CuAu3Ag2In4Sn2 in Pmm2 by DFT (PBEsol) => highest zone-centre vibration of the computed cell 182.3 cm⁻¹
SrWF6 in Fm-3m by r2SCAN+SOC => theoretical band gap 0.00 eV
BaSiBr6 in Fm-3m by DFT (r2SCAN) (remark: doubtful) => electron effective mass 0.48 m_e
FeCo2PdNi4 in P-4m2 by SevenNet-l3i5 (machine-learned potential) => lowest optical phonon at the zone centre (negative if imaginary) 121.3 cm⁻¹
FeRuO4 in Imm2 by DFT (PBEsol) => magnetic moment 0.00 μB/atom
Sr2SeI2 in P-3m1 by DD-r2SCANH => onset of strong absorption (10 per μm) 5.428 eV, reflectance at 589 nm 10.12 %, refractive index at 589 nm 1.933, extinction coefficient at 589 nm 0.000, refractive index at 193 nm 2.380, extinction coefficient at 193 nm 0.661
hexagonal close-packed Mg, (0001) in-plane biaxial strain of +3% by DFT (LDA) (remark: doubtful: the k-mesh, or the interpolation on it, may be too coarse; without LO-TO splitting) => highest zone-center phonon 255 cm-1 [measured: unstrained Mg (hcp, P63/mmc): highest zone-centre phonon = 7.23 THz (290 K, Γ3+ mode, from force-constant fit to measured phonon data)]
MnPt4Ni3 in I4/mmm by TASK => density of states within about 0.2 eV of the Fermi level 0.831 states/eV per atom, spin polarisation near the Fermi level -60.74 %, largest spin moment on one atom 4.024 μB
TiAlTa2O8 in I-4, lattice fixed to that of YAlTa2O8 by DFT (r2SCAN) (remark: doubtful) => hole mass (harmonic mean over directions) 4.584 m_e
Fe3Ge in Pm-3m, +2% uniaxial strain along [001], other dimensions held by DFT (r2SCAN) => density of states within about 0.2 eV of the Fermi level 0.394 states/eV per atom, mean Fermi velocity 5.402 10⁵ m/s, spin polarisation near the Fermi level 5.28 %, largest spin moment on one atom 2.742 μB [measured: unstrained Fe3Ge (Pm-3m): ordered moment = 2.2 μB (for Fe, by magnetisation measurements)]
BSb in P42/mnm, +2.4% shear strain between [110] and [001] by hybrid DFT (HSE06) => electron effective mass 0.34 m_e
CH3N3O2S in P-1 by rVV10 => volume 11.2 Å³/atom [measured: volume = 11.45 Å³/atom (120 K, diffraction)]